First-principles data

DFT-LDA predicts that BaCuSeF (P4/nmm) has an effective mass of electrons of 0.41 m₀.

MEAM (force field) predicts that Ni3Ti-type TiPt₃ (ε_biax = +2% in the (0001) plane) has a volume per atom of 15.6 Å3/atom. As measured, unstrained TiPt3 (P-3m1) has a volume of 14.61 Å³/atom (diffraction).